Calculations on ordered Sn$_{0.5}$Si$_{0.5}$O$_{2}$ in #5 with DFT (PBE) yield a shortest interatomic distance d$_{min}$ of 1.629 Å. With r2SCAN meta-GGA, we obtain for a neutral O vacancy (site 5 of 5) in CaGe2O5 in P-1 (32-atom cell, from the pure elements) a formation energy of 4.11 eV. Calculations on $\mathrm{Va_{Te}}^{×}$ (next to 3 Bi, 2 Sb and 1 Sc) in a sheet of Bi$_{2}$SbScSe$_{2}$Te$_{4}$ (supercell size: 20 atoms, reference: pure elements) with MACE-MPA-0 (machine-learned potential) yield a formation energy of 1.77 eV. With DFT (PBEsol), we obtain for the (11-20) surface of RhCo in P-6m2 (5.2 Å film) a WF of 4.66 eV. Calculations on $\mathrm{Si_{Co}}^{×}$ (site 1 of 2) in CaCo$_{4}$Si$_{4}$Zr in #12 (supercell size: 30 atoms, reference: pure elements) with r2SCAN meta-GGA (remark: doubtful: it includes the strain energy of another functional's geometry) yield a formation energy of 1.27 eV. Calculations on InSn(110) in #123 (d$_{slab}$ = 9.4 Å) with DFT-LDA yield a WF of 4.17 eV. With r2SCAN meta-GGA, we obtain for a neutral As-on-B antisite in a sheet of BAs (32-atom cell) (remark: doubtful) a VBM depth below vacuum of 5.43 eV. With HSE06@PBE, we obtain for pyrite-type zinc disulfide(001) (d$_{slab}$ = 9.0 Å) a VBM depth below vacuum of 5.80 eV. With DFT (PBEsol), we obtain for InAl3O6 in Cm a unit-cell parameter a of 11.05 Å, a lattice parameter b of 2.971 Å and a unit cell dimension c of 6.338 Å. Calculations on Ge$_{2}$Si$_{2}$TiV(110) in #22 (d$_{slab}$ = 8.2 Å) with DFT-LDA (remark: doubtful: it includes the strain energy of another functional's geometry) yield a surface energy of 2.35 J/m^2. Calculations on a thin film exposing the (10$\bar{1}$0) face of titanium (~13 Å thick) with DFT (PBE) yield a WF of 3.89 eV. Calculations on AsLiRh$_{2}$ in #225 with BLYP yield a density of states N(E) averaged over approximately E$_{F}$ ± 0.2 eV of 0.658 states/eV per atom and an average band velocity magnitude at E$_{F}$ of 2.080 10⁵ m/s. With DFT (PBEsol), we obtain for C49 hafnium disilicide(001) in #63 (d$_{slab}$ = 3.6 Å) a density of states N(E) averaged over approximately E$_{F}$ ± 0.2 eV of 0.623 states/eV per atom. With r2SCAN meta-GGA, we obtain for $\mathrm{Si_{P}}$ in a sheet of phosphorus (substituted fraction x = 1/32) a total magnetization of the cell of 1 μB and a highest spin magnetic moment among all atomic sites of 0.218 μB. With RPBE, we obtain for Ba$_{2}$LaO$_{6}$Ta(010) in #12 (d$_{slab}$ = 12.1 Å) an E$_{vac}$ − E$_{CBM}$ of 2.44 eV. With HSE06 hybrid DFT, we obtain for α-vanadium pentoxide(010) in #59 (d$_{slab}$ = 17.5 Å) a calculated energy band gap of 2.39 eV. In the lab, bulk V2O5 (orthorhombic layered (Pmmn)) shows an optical gap of 2.3 eV (single crystal, 300 K, transmission EELS). Calculations on AlN$_{3}$ScY in #156 with B3LYP yield a calculated maximum bandgap in the neighbourhood of the Fermi energy of 1.904 eV and a calculated energy separation between the highest filled and lowest empty states of 1.904 eV. With DFT (PBE), we obtain for In3Al2P5 in R3m an atomic volume of 24.1 Å³ per atom. With DFT (PBE), we obtain for $\mathrm{O_{i}}^{×}$ in germanium diselenide in #122 (24-atom supercell, Se-rich conditions) a formation energy of -0.65 eV. Calculations on $\mathrm{Sb_{W}}$ in ordered W$_{0.5}$Mo$_{0.5}$Se$_{2}$ in #187 (substituted fraction x = 1/4) with PBE+D3(BJ) (remark: doubtful: the cell isn't fully relaxed) yield a substitution energy E$_{sub}$ of 4.38 eV. Calculations on a neutral In vacancy in wurtzite InN in P63mc (36-atom cell) with WC yield a total magnetization of the cell of 2.937 μB and a highest spin magnetic moment among all atomic sites of 0.669 μB. With HSE06 hybrid DFT, we obtain for scheelite-type thorium germanate(001) (d$_{slab}$ = 5.7 Å) a calculated energy band gap of 5.37 eV. Calculations on SeTe(110) in #123 (d$_{slab}$ = 17.2 Å) with PET-OMat-S (machine-learned potential) yield a surface energy of 0.05 J/m^2. With DFT-LDA, we obtain for Cr$_{2}$O$_{8}$PbSn in #71 a density of states N(E) averaged over approximately E$_{F}$ ± 0.4 eV of 0.341 states/eV per atom, a spin polarisation of the electronic states near the Fermi level of 97.54 % and a highest spin magnetic moment among all atomic sites of 1.964 μB. With r2SCAN meta-GGA, we obtain for $\mathrm{Hg_{Ga}}$ (site 5 of 5) in C$_{2}$GaV in #1 (substituted fraction x = 1/10) (remark: doubtful: it includes the strain energy of another functional's geometry) a substitution energy E$_{sub}$ of 3.20 eV. Calculations on HfS$_{3}$SeZr in #156 with DFT (PBE) yield a calculated maximum bandgap in the neighbourhood of the Fermi energy of 0.406 eV and a calculated energy separation between the highest filled and lowest empty states of 0.406 eV. With DFT (PBEsol), we obtain for the (10-11) surface of SnP3 in R-3m (16.3 Å film) a surface energy of 0.43 J/m^2. Calculations on a thin film exposing the (001) face of Al$_{6}$Co (thickness ~13 Å, Ti replacing the outermost Al atoms) with r2SCAN meta-GGA yield a net magnetic moment μ of 0.08 μB per atom. Calculations on AlBSb$_{2}$ in #160 with DFT-LDA yield an atomic volume of 22.8 Å³ per atom. With DFT (PBE), we obtain for $\mathrm{Va_{Te}}^{×}$ in PtSeTe in #156 (supercell size: 27 atoms, reference: pure elements) a formation energy of 1.57 eV. With DFT (PBEsol), we obtain for Ag$_{2}$Ga$_{2}$S$_{3}$Se in #5 a Γ-point frequency of the computational cell's topmost phonon branch of 344.9 cm^-1 and an energy of mixing ΔE$_{mix}$ (reference states: AgGaS$_{2}$ and AgGaSe$_{2}$, both in space group I$\bar{4}$2d) of 3.291 meV atom⁻¹. With DFT (PBEsol), we obtain for ordered Al$_{0.75}$In$_{0.25}$ in #139 a density of states N(E) averaged over approximately E$_{F}$ ± 0.4 eV of 0.422 states/eV per atom and a ΔE$_{mix}$ vs. I4/mmm In and I4/mmm Al of 137.1 meV atom⁻¹.